When InGa3P4 (space group Amm2) is calculated with PET-OMat-S (machine-learned potential), the formation energy per atom is -0.35 eV/atom.
We ran RPBE on indium phosphide (+1% uniaxial strain parallel to [111]) and found that its calculated VBM–CBM gap is 0.39 eV. Experimentally, unstrained InP (cubic (-43m), F-43m) has a band gap of 1.35 eV.
We ran PBEsol on LaScO3 (space group P3m1) (remark: without LO-TO splitting) and found that its highest-frequency Γ mode without LO–TO splitting is 576 1/cm.
We ran PBEsol on MnFe2Ni3 (space group Pmmm) ((100) biaxial strain, ε = -1.5%) and found that its distance from manganese to the furthest atom in its first coordination sphere is 2.471 Å and its out-of-plane strain normal to (100) is 0.844 %.
We ran LDA on CdCoF4 (space group P4/mmm) and found that its cell parameter a is 3.571 Å, its c-axis lattice parameter is 5.155 Å, its crystallographic density Dx is 6.250 g/cm^3 and its mean NN distance is 2.162 Å.
We ran PBE+D3(BJ) on ReSSe (space group R3m) (in the WSSe lattice) and found that its mean NN distance is 2.439 Å and its average Re-site bond length (6 nearest neighbors) is 2.473 Å.
We ran PBEsol on AlBN2 (space group P3m1) ((0001) biaxial strain, ε = -4.5%) and found that its E(ε) − E(0) is 64.95 meV per atom and its mean in-plane stress σ∥ (positive = tensile) is -30.56 GPa.
When ordered Ba0.5Sr0.5ZrO3 (space group Amm2) ((100) biaxial strain, ε = +1.6%) is calculated with MACE-MPA-0 (machine-learned potential), the E(ε) − E(0) is 6.747 meV per atom and the mean in-plane stress σ∥ (positive = tensile) is 4.204 GPa.
When ordered Ga0.5Al0.5 (space group R-3m) is calculated with MACE-MPA-0 (machine-learned potential), the ΘD (elastic) is 245.2 K.
We ran PBE on GePbCSn (space group Pmm2) and found that its volume per atom is 24.2 A^3/atom.
When Ti2IrPdSi4 (space group Pm) (+3% biaxial (001) strain at constant perpendicular cell length) is calculated with MACE-MPA-0 (machine-learned potential), the E(ε) − E(0) is 24.84 meV per atom and the mean in-plane stress σ∥ (positive = tensile) is 8.471 GPa.
When Sc2In2YN5 (space group Imm2) is calculated with SevenNet-0 (machine-learned potential), the lowest ω_opt(Γ) (< 0 if imaginary) is 101.5 1/cm.
When ordered Ge0.25Si0.75O2 (space group C2/m) ((001) biaxial strain, ε = -0.8%) is calculated with PBEsol, the volume per atom is 8.2 A^3/atom.
When Pt6InBi (space group P4/mmm) (+0.75% uniaxial strain along [001]) is calculated with PBE, the volume per atom is 17.3 A^3/atom.
We ran LDA on PdAuSn2 (space group P-3m1) (+2% uniaxial strain along [0001]) and found that its density of electronic states g(E) within roughly 0.2 eV on either side of the Fermi level is 0.332 states/eV per atom and its mean Fermi velocity ⟨vF⟩ is 9.857 10⁵ m/s.
When ordered Ga0.5Al0.5As (space group P3m1) is calculated with GW (G0W0 from PBE), the calculated Eg (direct) is 1.765 eV.
When Na2NF (space group P-6m2) (at 5 GPa) is calculated with PBEsol, the cell parameter a is 3.532 Å, the c-axis lattice parameter is 9.458 Å, the crystallographic density Dx is 2.568 g/cm^3 and the mean NN distance is 2.069 Å.
We ran PBE+D3(BJ) on gallium(II) sulfide (space group R-3m) ((0001) biaxial strain, ε = -2.4%) (remark: without LO-TO splitting) and found that its highest-frequency Γ mode without LO–TO splitting is 384 1/cm. Experiment gives GaS (3R rhombohedral R-3m) a highest zone-centre phonon of 362 cm⁻¹ (film, Raman).
When MgCo2O3 (space group Cmc2_1) is calculated with r2SCAN (remark: doubtful), the electron effective mass m* is 5.44 m₀.
When NbW2Mo3S6Se6 (space group P-62m) (+3% uniaxial strain parallel to [0001]) is calculated with LDA (remark: doubtful), the density of electronic states g(E) within roughly 0.4 eV on either side of the Fermi level is 0.205 states/eV per atom.
We ran PET-OMAD-S (machine-learned potential) on TiSiC2 (space group P3m1) ((0001) biaxial strain, ε = +1.6%) and found that its E(ε) − E(0) is 6.221 meV per atom and its mean in-plane stress σ∥ (positive = tensile) is 5.157 GPa.
When Sc2BN3 (space group P3m1) is calculated with B3LYP, the calculated VBM–CBM gap is 3.33 eV.
When Ge2InSbTe5 (space group Cm) (in the Ge2BiSbTe5 lattice) is calculated with r2SCAN, the mean NN distance is 2.802 Å and the average In-site bond length (6 nearest neighbors) is 3.058 Å.
We ran PBE+U on CuMnPO4 (space group Cmcm) and found that its cell parameter a is 5.667 Å, its b-axis lattice constant is 8.762 Å and its c-axis lattice parameter is 6.328 Å.